First-principles data

| Crystal | Symmetry | Case | Method | Remark | Result | expt. |
|---|---|---|---|---|---|---|
| In2IrO6(1 0 0) | Pnnm, #58 | 10.0 Å film | DFT-LDA | - | density of states within about 0.2 eV of the Fermi level 0.603 states/eV per atom | - |
| In2NTi6 | - | slab model of the (111) surface, about 10 Å thick (on the ordered crystal's own axes) | HSE | - | work function 4.6 eV | - |
| Sn3O4 | P21/c | Ti substituting for Sn (6-fold site), 1 in 12 | BEEF-vdW | - | substitution energy -3.9 eV | - |
| SnNb2O6 | C2/c | (001) surface, 5.6 Å film | HSE03 | doubtful: the cells may differ in a second way, such as a distortion that only some of them made, so their differences needn't come from the stated change | theoretical band gap 3.9 eV | bulk SnNb2O6 (C2/c): optical gap 2.33 eV (roughly, with about 2.45 eV in most powders from a flux, at an unstated temperature, by diffuse reflectance) |